First-principles data

At the r2SCAN level, MnPd3Zn12 (P4/mmm, no. 123) shows a volume of 14 Å³/atom.
At the r2SCAN+rVV10 level, tripotassium antimonide (P63/mmc, no. 194) shows a volume of 42 Å³/atom. In the lab, K3Sb (P63/mmc) shows a volume of 42.02 Å³/atom (diffraction).
At the r2SCAN level, ReFe15 (Pm-3m, no. 221) shows a volume of 12 Å³/atom.
At the PBEsol level, MnIr4 (I4/m) shows a volume of 14 Å³/atom.
At the r2SCAN+rVV10 level, ZnAlSbTe (R3m) shows a volume of 29 Å³/atom.
At the r2SCAN level, SrPd3O6 (Cmmm) shows a volume of 12 Å³/atom.
At the r2SCAN level, Sr2Ru3O8 (C2/m, no. 12) shows a volume of 14 Å³/atom.
At the r2SCAN level, V2WMo (F-43m) shows a volume of 14 Å³/atom.